ordered Sn0.25Si0.75 (space group P-4m2) was studied in PBEsol, where its c44 equals 55.67 GPa, its Poisson's ratio (Voigt–Reuss–Hill average) equals 0.249, its Vickers hardness H_V from an empirical formula equals 6.910 GPa, its longitudinal wave velocity of the polycrystalline aggregate equals 6.138 km/s, its speed of sound (shear waves, polycrystal) equals 3.549 km/s and its elastic-constant Debye temperature T_D equals 411.3 K.

Within PBEsol, NaI (space group Fm-3m) is found to have a c44 of 6.84 GPa, a Poisson's ratio (Voigt–Reuss–Hill average) of 0.273, a longitudinal wave velocity of the polycrystalline aggregate of 2.809 km/s, a speed of sound (shear waves, polycrystal) of 1.568 km/s and an elastic-constant Debye temperature T_D of 162.7 K. In the lab, it shows a C44 of 7.36 GPa (rocksalt), a Poisson's ratio of 0.27 (cubic, 293 K, polycrystal average from single-crystal data), a longitudinal speed of sound of 2.731 km/s (NaCl structure, polycrystal, derived from elastic constants and density, VRH average), a transverse speed of sound of 1.518 km/s (NaCl structure, polycrystal, derived from elastic constants and density, VRH average) and a Debye temperature of 167.5 K (NaCl structure, 0 K, from elastic constants, low-temperature limit).

Al6 Ru1 (space group R-3) was studied in PET-MAD-S 1.6 (machine-learned potential), where its c44 equals 95.94 GPa, its Poisson's ratio (Voigt–Reuss–Hill average) equals 0.221, its longitudinal wave velocity of the polycrystalline aggregate equals 7.302 km/s, its speed of sound (shear waves, polycrystal) equals 4.369 km/s and its elastic-constant Debye temperature T_D equals 589.3 K. As measured, Al6 Ru1 (Cmcm) has a Debye temperature of 458 K (polycrystal, calorimetric, T³ term of the heat capacity below 3 K).

Within PBEsol, chalcopyrite CuGaTe2 (space group I-42d) is found to have a c44 of 35.46 GPa, a largest normal-mode wavenumber at the simulation cell's Brillouin-zone center of 205.2 cm⁻¹, a Poisson's ratio (Voigt–Reuss–Hill average) of 0.296, a longitudinal wave velocity of the polycrystalline aggregate of 3.902 km/s, a speed of sound (shear waves, polycrystal) of 2.102 km/s and an elastic-constant Debye temperature T_D of 233.4 K. In the lab, CuGaTe2 (I-42d) shows a longitudinal speed of sound of 3.817 km/s, a transverse speed of sound of 2.12 km/s (by ultrasonic pulses) and a Debye temperature of 226.2 K (low-temperature limit, T to 0 K).

Hg1 Mg2 Se1 Te2 (space group I-4m2) was studied in PET-OMAD-S (machine-learned potential), where its c44 equals 16.63 GPa, its Poisson's ratio (Voigt–Reuss–Hill average) equals 0.375, its longitudinal wave velocity of the polycrystalline aggregate equals 3.215 km/s, its speed of sound (shear waves, polycrystal) equals 1.438 km/s and its elastic-constant Debye temperature T_D equals 153.4 K.

rock-salt LaTe (space group Fm-3m) was studied in r2SCAN, where its c44 equals 9.54 GPa, its isotropically averaged Drude plasma energy equals 4.949 eV, its product of resistivity and electron mean free path, averaged over directions equals 14.21 10⁻¹⁶ Ω m² and its Poisson's ratio (Voigt–Reuss–Hill average) equals 0.324.

Within SevenNet-0 (machine-learned potential), kotulskite (PdTe) (space group P63/mmc) is found to have a c44 of 10.67 GPa, a Poisson's ratio (Voigt–Reuss–Hill average) of 0.467, a longitudinal wave velocity of the polycrystalline aggregate of 3.475 km/s, a speed of sound (shear waves, polycrystal) of 0.865 km/s and an elastic-constant Debye temperature T_D of 104.5 K. In experiments on PdTe (P63/mmc), the Debye temperature is 213 K (NiAs-type hexagonal, single crystal, calorimetric, low-temperature specific heat).

Within PET-OMAD-S (machine-learned potential), alpha-Ta2C (space group P-3m1) (at 3 GPa) is found to have a c44 of 95.53 GPa, a Poisson's ratio (Voigt–Reuss–Hill average) of 0.299, a longitudinal wave velocity of the polycrystalline aggregate of 5.076 km/s, a speed of sound (shear waves, polycrystal) of 2.718 km/s and an elastic-constant Debye temperature T_D of 380.3 K.

Within PET-OMAD-S (machine-learned potential), Al2 In1 N4 Sc1 (space group P4mm) is found to have a c44 of 12.96 GPa, a Poisson's ratio (Voigt–Reuss–Hill average) of 0.371, a longitudinal wave velocity of the polycrystalline aggregate of 7.205 km/s, a speed of sound (shear waves, polycrystal) of 3.266 km/s and an elastic-constant Debye temperature T_D of 504.3 K.

Within PET-OMAD-S (machine-learned potential), cristobalite-type BPO4 is found to have a c44 of 64.62 GPa, a Poisson's ratio (Voigt–Reuss–Hill average) of 0.103, a longitudinal wave velocity of the polycrystalline aggregate of 7.030 km/s, a speed of sound (shear waves, polycrystal) of 4.676 km/s and an elastic-constant Debye temperature T_D of 690.6 K.

rock-salt TaC (space group Fm-3m) was studied in PBE, where its c44 equals 178.7 GPa, its Poisson's ratio (Voigt–Reuss–Hill average) equals 0.226, its longitudinal wave velocity of the polycrystalline aggregate equals 6.582 km/s, its speed of sound (shear waves, polycrystal) equals 3.916 km/s and its elastic-constant Debye temperature T_D equals 576.4 K. In the lab, it shows a C44 of 190 GPa (B1, single crystal, neutron data), a Poisson's ratio of 0.24 (experiment of Brown et al. 1966) and a Debye temperature of 459 K (NaCl type, 298 K, diffraction, X-ray Debye-Waller factors).

Within PET-OMAD-S (machine-learned potential), Cu1 Ir1 (space group P-6m2) is found to have a c44 of 67.78 GPa, a Poisson's ratio (Voigt–Reuss–Hill average) of 0.329, a longitudinal wave velocity of the polycrystalline aggregate of 4.810 km/s, a speed of sound (shear waves, polycrystal) of 2.429 km/s and an elastic-constant Debye temperature T_D of 345.1 K.

Within PBEsol, Al3 N2 P1 (space group I-4m2) is found to have a c44 of 95.24 GPa, a Poisson's ratio (Voigt–Reuss–Hill average) of 0.292, a Vickers hardness H_V from an empirical formula of 10.71 GPa, a longitudinal wave velocity of the polycrystalline aggregate of 9.053 km/s, a speed of sound (shear waves, polycrystal) of 4.910 km/s and an elastic-constant Debye temperature T_D of 690.7 K.

Within PBEsol, Ag2 Ge1 Li1 (space group Fm-3m) is found to have a c44 of 55.68 GPa and a Poisson's ratio (Voigt–Reuss–Hill average) of 0.349.

Within PET-OMAD-S (machine-learned potential), akimotoite (MgSiO3) (space group R-3) is found to have a c44 of 103.2 GPa, a largest normal-mode wavenumber at the simulation cell's Brillouin-zone center of 774.0 cm⁻¹, a Poisson's ratio (Voigt–Reuss–Hill average) of 0.238, a longitudinal wave velocity of the polycrystalline aggregate of 9.815 km/s, a speed of sound (shear waves, polycrystal) of 5.753 km/s and an elastic-constant Debye temperature T_D of 918.2 K. As measured, it has a C44 of 104 GPa (single crystal, Brillouin spectroscopy at room conditions), a Poisson's ratio of 0.24 (akimotoite), a longitudinal speed of sound of 10.01 km/s (Brillouin scattering), a transverse speed of sound of 5.89 km/s (akimotoite) and a Debye temperature of 943 K (ilmenite, from elastic constants, from room-temperature mean sound velocity).

Within PBEsol, Ga3P2N (space group P3m1) is found to have a c44 of 50.01 GPa, a Poisson's ratio (Voigt–Reuss–Hill average) of 0.273, a Vickers hardness H_V from an empirical formula of 7.963 GPa, a longitudinal wave velocity of the polycrystalline aggregate of 6.051 km/s, a speed of sound (shear waves, polycrystal) of 3.380 km/s and an elastic-constant Debye temperature T_D of 434.9 K.

Within MACE-MPA-0 (machine-learned potential), TiRuAl (space group I4mm) is found to have a c44 of 81.44 GPa, a Poisson's ratio (Voigt–Reuss–Hill average) of 0.296, a longitudinal wave velocity of the polycrystalline aggregate of 6.067 km/s, a speed of sound (shear waves, polycrystal) of 3.265 km/s and an elastic-constant Debye temperature T_D of 441.5 K.

Ga4PAs3 (space group P-43m) was studied in PBEsol, where its c44 equals 57.67 GPa, its Poisson's ratio (Voigt–Reuss–Hill average) equals 0.241, its Vickers hardness H_V from an empirical formula equals 6.867 GPa, its longitudinal wave velocity of the polycrystalline aggregate equals 5.145 km/s, its speed of sound (shear waves, polycrystal) equals 3.004 km/s and its elastic-constant Debye temperature T_D equals 353.9 K.

Co1 Cu1 In2 (space group Fm-3m) was studied in PBEsol, where its c44 equals 64.86 GPa, its isotropically averaged Drude plasma energy equals 5.720 eV, its product of resistivity and electron mean free path, averaged over directions equals 8.845 10⁻¹⁶ Ω m², its Poisson's ratio (Voigt–Reuss–Hill average) equals 0.366, its longitudinal wave velocity of the polycrystalline aggregate equals 4.311 km/s and its speed of sound (shear waves, polycrystal) equals 1.983 km/s.

Within SevenNet-0 (machine-learned potential), HfZrTi2N4 (space group P4mm) is found to have a c44 of 91.46 GPa, a Poisson's ratio (Voigt–Reuss–Hill average) of 0.326, a longitudinal wave velocity of the polycrystalline aggregate of 7.549 km/s, a speed of sound (shear waves, polycrystal) of 3.835 km/s and an elastic-constant Debye temperature T_D of 577.2 K.

Within PET-OMAD-S (machine-learned potential), LaAgSb2 (space group P4/nmm) (at 4 GPa) is found to have a c44 of 37.39 GPa, a Poisson's ratio (Voigt–Reuss–Hill average) of 0.304, a longitudinal wave velocity of the polycrystalline aggregate of 3.920 km/s, a speed of sound (shear waves, polycrystal) of 2.082 km/s and an elastic-constant Debye temperature T_D of 239.8 K. When LaAgSb2 (layered tetragonal Sb-square-net structure, P4/nmm) at ambient pressure is measured, the Debye temperature is 260 K (single crystal, calorimetric, relaxation calorimetry).

Al1 B2 N2 P1 (space group I-4m2) was studied in MACE-MPA-0 (machine-learned potential), where its c44 equals 110.8 GPa, its Poisson's ratio (Voigt–Reuss–Hill average) equals 0.257, its Vickers hardness H_V from an empirical formula equals 13.69 GPa, its longitudinal wave velocity of the polycrystalline aggregate equals 9.306 km/s, its speed of sound (shear waves, polycrystal) equals 5.322 km/s and its elastic-constant Debye temperature T_D equals 837.1 K.

ZrNb2CN2 (space group I4/mmm) was studied in PET-MAD-S 1.6 (machine-learned potential), where its c44 equals 99.89 GPa, its Poisson's ratio (Voigt–Reuss–Hill average) equals 0.273, its longitudinal wave velocity of the polycrystalline aggregate equals 7.333 km/s, its speed of sound (shear waves, polycrystal) equals 4.098 km/s and its elastic-constant Debye temperature T_D equals 601.9 K.

Within PET-OMAD-S (machine-learned potential), Li1 Mg1 (space group P-6m2) is found to have a c44 of 12.23 GPa, a Poisson's ratio (Voigt–Reuss–Hill average) of 0.286, a longitudinal wave velocity of the polycrystalline aggregate of 5.691 km/s, a speed of sound (shear waves, polycrystal) of 3.116 km/s and an elastic-constant Debye temperature T_D of 375.6 K.